Computed values

| Compound | Symmetry | Method | Remark | Average volume per atom [Å^3/atom] | experiment |
|---|---|---|---|---|---|
| D019 yttrium trialuminide | - | SevenNet-l3i5 (machine-learned potential) | - | 19.8 | - |
| rhombohedral O6 Pb1 Sc2 Sn1 | R3 | DFT (r2SCAN) | - | 13.1 | - |
| Zn2GeSiN4 | Pc | DFT-PBE | - | 11.1 | - |
| cubic CsSnCl3 | Pm-3m | MACE-MPA-0 (machine-learned potential) | - | 35.6 | volume = 33.35 Å³/atom (diffraction) |
| alpha-nickel sulphide | - | SevenNet-0 (machine-learned potential) | - | 13.3 | volume = 13.60 Å³/atom (diffraction) |
| AuAgIn | R3m | MACE-MPA-0 (machine-learned potential) | - | 20.2 | - |
| In2TeSe | R3m | MACE-MPA-0+D3(BJ) (machine-learned potential) | - | 32.4 | - |
| orthorhombic Al1 Ta1 | Cmmm | PET-OMat-S (machine-learned potential) | doubtful: it relaxed to a cell whose proportions differ from the given one's by over 8% | 16.8 | - |
| orthorhombic O4 Ti1 V1 | Cmmm | DFT-PBE | - | 10.4 | - |
| cubic thallium tantalum selenide | I$\bar{4}$3m | DFT-PBE | - | 32.8 | - |
| rhombohedral bismuth sesquioxide | R$\bar{3}$c | DFT-PBEsol | - | 15.9 | Bi2O3 (P-421c): volume = 16.88 Å³/atom (diffraction) |
| rhombohedral As4 Ga1 In4 Sb1 | R3m | DFT-PBEsol | - | 28.3 | - |